* monoclinic TaLi$_{5}$O$_{5}$ (space group #12), +1.5% [100] uniaxial strain, lateral dimensions fixed: rVV10 energy relative to the unstrained cell 0.903 meV/atom, uniaxial stress, positive in tension 2.333 GPa
* HgMg2S2Se (space group P3m1): PET-OMat-S (machine-learned potential) (remark: without LO-TO splitting) highest zone-center phonon frequency 352 cm-1
* monoclinic ordered Ba$_{0.5}$Ca$_{0.5}$Sb$_{2}$ (space group #6): DFT-r2SCAN (remark: doubtful) density of states within about 0.2 eV of the Fermi level 0.166 states/eV per atom
* cubic FeSe$_{2}$: DFT (LDA) (remark: doubtful: it includes the strain energy of another functional's geometry) formation energy -0.50 eV/atom; vs experiment: FeSe2 (Pnnm): formation enthalpy -108.7 kJ/mol (powder, 298.15 K, assessed thermochemical data)